## Zr-Mo-Au compound Zr2MoAu (No. 123)
GGA-PBEsol results
lowest optical phonon at the zone centre (negative if imaginary): 104.4 cm⁻¹
resistivity from phonons at 300 K (in the basal plane): 29.22 μΩ cm
resistivity from phonons at 300 K (along c): 21.42 μΩ cm
electron-phonon coupling constant λ: 0.577
electrons' mean free path at 300 K: 4.725 nm

## Na1 P1 S2 (No. 15)
GGA-PBEsol results
remark: without LO-TO splitting
top optical phonon: 466 cm⁻¹

## wurtzite beryllium sulfide
HISS results
calculated smallest direct gap: 6.811 eV

## InAlZn2 (P4/mmm)
PET-OMAD-S (machine-learned potential) results
energy of formation: 0.09 eV per atom

## Mg2 O1 S1 (No. 65), +3.6% shear deformation between [010] and [100]
r2SCAN+D3(BJ)-ATM results
energy relative to the unstrained cell: 0.984 meV/atom
shear stress: 0.516 GPa

## delta′-niobium nitride (No. 194), -0.75% [1-100] uniaxial strain
GGA-PBEsol results
remark: without LO-TO splitting
top optical phonon: 664 cm⁻¹

## Co-In compound Co2In3 (No. 164)
AM05 results
net moment: 0.14 μB per atom

## RbMg4P2As (P4/mmm), +3.6% uniaxial strain along [100]
HSE results
calculated smallest direct gap: 2.033 eV
energy relative to the unstrained cell: 8.509 meV/atom
uniaxial stress, positive in tension: 2.971 GPa

## Sr-Ni-Au-Zn compound SrNiAuZn (No. 160)
r²SCAN results
calculated band gap: 0.00 eV

## CoNi2Ga (P4/mmm), -3% uniaxial strain along [001]
PBEsol+SOC results
net moment: 0.48 μB per atom

## lanthanum gold arsenide LaAuAs (No. 194)
HSE results
bulk modulus: 90 GPa

## Cl6 Pb1 Rb1 Sb1 (No. 149), P = 0.5 GPa
MVS results
calculated band gap: 3.58 eV

## Ge1 Si1 Sn2 (No. 5), +1.2% [100] uniaxial strain
r²SCAN results
remark: without LO-TO splitting
top optical phonon: 426 cm⁻¹

## HgGaAlTe3Se (P1)
r²SCAN results
density: 5.762 g/cm³
mean distance to the nearest neighbour: 2.560 Å
lattice constant a: 6.115 Å
lattice constant b: 6.147 Å
lattice constant c: 7.203 Å
mean distance from Te to its 3 nearest neighbours: 2.700 Å

## Ba1 N2 Si1 (No. 122)
r²SCAN results
volume: 14.4 Å³ per atom
expt.: Ba1 N2 Si1 (Cmce): volume = 15.09 Å³/atom (150 K, diffraction)

## copper silicide CuSi2 (No. 123)
GGA-PBEsol results
remark: without LO-TO splitting
top optical phonon: 275 cm⁻¹